compound; symmetry; system; theory; remark; result; expt.
Cr₃P; I4̄2m, No. 121; -; DFT-PBE; -; volume per atom 11.5 Å^3/atom; -
AgCu₂Ni; F4̄3m, No. 216; at the lattice parameters of AgCu₂Al; DFT-PBE; -; total magnetic moment per atom 0.00 μB/atom; -
RuCuAl₂; Cmme, No. 67; uniaxial strain ∥ [100]: +2.4%, transverse dimensions constant; DFT-PBEsol; -; "N(E) within ~0.2 eV of EF 0.515 states/eV per atom; strain energy per atom 7.905 meV per atom; uniaxial stress (+ tensile, − compressive) 7.716 GPa"; -
V₂Sn₂S₇Se; P3m1, No. 156; -; r2SCAN+D3(BJ)-ATM; doubtful: it includes the strain energy of another functional's geometry; formation energy -0.75 eV atom⁻¹; -
lithium metaarsenate; R3̄c, No. 167; -; DFT-PBEsol; -; "wavenumber of the lowest-lying optical phonon at the Brillouin zone centre (negative if imaginary) -28.15 cm⁻¹; mean high-frequency relative permittivity 3.886; orientationally averaged refractive index in the long-wavelength limit 1.971; birefringence n∥ − n⊥ relative to the optic axis -0.144"; -
moissanite-6H (silicon carbide); -; -; DFT-PBEsol; -; energy relative to the R3m phase -0.26 meV per atom; -
Cs2Pb2Br5I; Cmmm; +0.8% biaxial strain in the (010) plane; DFT (LDA); -; "strain energy per atom 0.954 meV per atom; half-trace of the in-plane stress tensor (compression negative) 0.473 GPa"; -
Co₂ZrSi₂; I4/mmm, No. 139; -; SevenNet-l3i5 (machine-learned potential); -; volume per atom 13.6 Å^3/atom; -
Bi₂MnAlO₆; P4/mmm, No. 123; external pressure of 8 GPa; DFT-PBE; -; volume per atom 10.9 Å^3/atom; -
CdCl2-type nickel dichloride; -; (0001) plane strained biaxially by -3%, remaining dimensions unchanged; PET-OMat-S+D3(BJ) (machine-learned potential); without LO-TO splitting; highest Γ-point phonon frequency 281 cm⁻¹; -
α-quartz germanium oxide; P3₂21, No. 154; -; DFT-r2SCAN; -; volume per atom 13.6 Å^3/atom; volume 13.54 Å³/atom (298 K, diffraction)
Y₃Ag₂AuMg₃; Amm2, No. 38; -; PET-OMAD-S (machine-learned potential); -; volume per atom 22.3 Å^3/atom; -
TiSiC₂; P3m1, No. 156; biaxial ε∥ = -1%, (0001) plane; DFT-r2SCAN; -; "hole effective mass (harmonic mean over directions) 0.671 m0; strain energy per atom 3.457 meV per atom; half-trace of the in-plane stress tensor (compression negative) -4.235 GPa"; -
Sc2InGaO6; R3; +1% biaxial strain in the (0001) plane; PW91; -; "strain energy per atom 2.170 meV per atom; half-trace of the in-plane stress tensor (compression negative) 3.309 GPa"; -
Sc4N3F3; C2; -; SevenNet-0 (machine-learned potential); -; bulk modulus B0 116 GPa; -
Al₄As₃Sb; Pmm2, No. 25; -; DFT-PBEsol; -; formation energy -0.34 eV atom⁻¹; -
NiAs-type MgTe; P63/mmc; -2% biaxial strain in the (10-10) plane; DFT-PBEsol; -; "hole effective mass (harmonic mean over directions) 0.280 m0; strain energy per atom 6.276 meV per atom; half-trace of the in-plane stress tensor (compression negative) -1.964 GPa"; -
boron thiophosphate; I222, No. 23; biaxial ε∥ = +1.2%, (001) plane; PBEsol+D3; without LO-TO splitting; highest Γ-point phonon frequency 735 cm⁻¹; -
La2CoCuSb4; P-4m2; +0.75% biaxial strain in the (001) plane; DFT-PBEsol; -; volume per atom 24.0 Å^3/atom; -
WSeTe; -; 2D slab, biaxial strain ε∥ = +1.5%; DFT-r2SCAN; -; calculated smallest direct gap 1.255 eV; -
Ge₂SbInTe₅; P3m1, No. 156; at the lattice parameters of Ge₂SbGaTe₅; DFT (LDA); -; calculated band-gap energy 0.00 eV; -
tin(IV) sulfide; -; 2D slab; rev-vdW-DF2; -; "hole effective mass (harmonic mean over directions) 0.466 m0; mean in-plane stiffness (2D Young's modulus) 81.67 N/m"; -
Na2TaNbO6; R3; at 4 GPa; WC; -; volume per atom 11.6 Å^3/atom; -
NbMoNi₆; P6̄m2, No. 187; -; SevenNet-0 (machine-learned potential); -; wavenumber of the lowest-lying optical phonon at the Brillouin zone centre (negative if imaginary) 87.70 cm⁻¹; -